First-principles data

PBEsol run on CrVO4-type titanium orthosilicate (remark: without LO-TO splitting) finished: highest Γ-point phonon frequency = 995 cm^-1
PET-OMAD-S (machine-learned potential) run on Si2CGe (No. 115), biaxially strained by +2% in the (001) plane (remark: without LO-TO splitting) finished: highest Γ-point phonon frequency = 603 cm^-1
PBEsol run on ZrTe2, sheet (remark: without LO-TO splitting) finished: highest Γ-point phonon frequency = 219 cm^-1
r2SCAN+D4 run on AlBiO3 (No. 148), biaxially strained by +2.4% in the (0001) plane (remark: without LO-TO splitting) finished: highest Γ-point phonon frequency = 717 cm^-1
MACE-MPA-0 (machine-learned potential) run on Al3As2Sb (No. 44), -1% uniaxial deformation along [010] (remark: without LO-TO splitting) finished: highest Γ-point phonon frequency = 328 cm^-1
PBEsol run on Sn2GeSiO8 (No. 65), +2.4% uniaxial deformation along [001] (remark: without LO-TO splitting) finished: highest Γ-point phonon frequency = 796 cm^-1
PBEsol run on marcasite-type osmium diphosphide (No. 58), [100] axis strained by +2%, remaining dimensions unchanged (remark: without LO-TO splitting) finished: highest Γ-point phonon frequency = 524 cm^-1
SevenNet-l3i5 (machine-learned potential) run on MgHgSe2 (No. 156), -0.75% uniaxial deformation along [1-100] (remark: without LO-TO splitting) finished: highest Γ-point phonon frequency = 252 cm^-1
LDA run on HgZnTe2 (No. 115) (remark: without LO-TO splitting) finished: highest Γ-point phonon frequency = 181 cm^-1
PBEsol run on BaCa3Al2Nb2O12 (No. 107) (remark: without LO-TO splitting) finished: highest Γ-point phonon frequency = 959 cm^-1
MACE-MPA-0 (machine-learned potential) run on FePtNi6 (No. 123) (remark: without LO-TO splitting) finished: highest Γ-point phonon frequency = 249 cm^-1
SevenNet-0 (machine-learned potential) run on Mg2OsH6 (No. 225), biaxially strained by +2% in the (111) plane (remark: without LO-TO splitting) finished: highest Γ-point phonon frequency = 2384 cm^-1
PBEsol run on HfTiN2 (P4/mmm) (remark: without LO-TO splitting) finished: highest Γ-point phonon frequency = 575 cm^-1
PBEsol run on In2GaAlS6 (No. 146) (remark: without LO-TO splitting) finished: highest Γ-point phonon frequency = 361 cm^-1
MACE-MPA-0 (machine-learned potential) run on YInN2 (No. 166), with the lattice vectors of ScInN2 (remark: without LO-TO splitting) finished: highest Γ-point phonon frequency = 590 cm^-1
rev-vdW-DF2 run on L12 LiAl3, shear strain of +6.75% between the [001] and [110] directions (remark: without LO-TO splitting) finished: highest Γ-point phonon frequency = 403 cm^-1
MACE-MPA-0 (machine-learned potential) run on LaAg3Si2 (No. 191) (remark: without LO-TO splitting) finished: highest Γ-point phonon frequency = 235 cm^-1
LDA run on NbBi (I41md) (remark: without LO-TO splitting) finished: highest Γ-point phonon frequency = 214 cm^-1
PBEsol run on K3NaS2O8 (P-3m1) (remark: without LO-TO splitting) finished: highest Γ-point phonon frequency = 1159 cm^-1
MACE-MPA-0 (machine-learned potential) run on YGaN2 (No. 156) (remark: without LO-TO splitting) finished: highest Γ-point phonon frequency = 520 cm^-1
PET-OMat-S (machine-learned potential) run on alpha-germanium nitride (remark: without LO-TO splitting) finished: highest Γ-point phonon frequency = 850 cm^-1; vs measured: Ge3N4 (Fd-3m): highest zone-centre phonon 854 cm⁻¹ (polycrystal, Raman)
PBE+D3(BJ)+SOC run on silver iodide (No. 225) (remark: without LO-TO splitting) finished: highest Γ-point phonon frequency = 70 cm^-1; vs measured: AgI (P63mc): highest zone-centre phonon 112 cm⁻¹ (nanostructure, Raman scattering)
PET-OMat-S (machine-learned potential) run on In3Ga (No. 65), under an applied pressure of 2 GPa (remark: doubtful: it relaxed to a cell whose proportions differ from the given one's by over 8%; without LO-TO splitting) finished: highest Γ-point phonon frequency = 131 cm^-1
PBE run on In3As2Sb (No. 6) (remark: without LO-TO splitting) finished: highest Γ-point phonon frequency = 202 cm^-1
PBEsol run on rock-salt indium arsenide (remark: without LO-TO splitting) finished: highest Γ-point phonon frequency = 125 cm^-1; vs measured: InAs (F-43m): highest zone-centre phonon 216.3 cm⁻¹ (Raman line scan)
SevenNet-l3i5 (machine-learned potential) run on Ge2Sc2STe4 (Cm) (remark: without LO-TO splitting) finished: highest Γ-point phonon frequency = 256 cm^-1
PBE+D3(BJ) run on cubic ceria, +1% uniaxial deformation along [110] (remark: without LO-TO splitting) finished: highest Γ-point phonon frequency = 416 cm^-1; vs measured: unstrained CeO2 (cubic fluorite, Fm-3m): highest zone-centre phonon 464 cm⁻¹ (ceramic, 300 K, Raman scattering)
PBE+D4 run on zinc-blende aluminum nitride, -0.75% uniaxial deformation along [111] (remark: without LO-TO splitting) finished: highest Γ-point phonon frequency = 667 cm^-1; vs measured: AlN (F-43m): highest zone-centre phonon 646 cm⁻¹ (film, infrared spectroscopic ellipsometry)
PET-OMAD-S (machine-learned potential) run on Ba2CaReS6 (No. 87) (remark: without LO-TO splitting) finished: highest Γ-point phonon frequency = 422 cm^-1
PBE+D3(BJ) run on rhombohedral antimony triiodide, under an applied pressure of 8 GPa (remark: without LO-TO splitting) finished: highest Γ-point phonon frequency = 194 cm^-1; vs measured: SbI3 (R-3) at ambient pressure: highest zone-centre phonon 177 cm⁻¹ (powder, Au mode, dispersed in Nujol, infrared absorption)
PBEsol run on MnFeCo2 (No. 10) (remark: without LO-TO splitting) finished: highest Γ-point phonon frequency = 314 cm^-1
CHGNet 0.3.0 (machine-learned potential) run on MgHgW2O8 (P2) (remark: without LO-TO splitting) finished: highest Γ-point phonon frequency = 783 cm^-1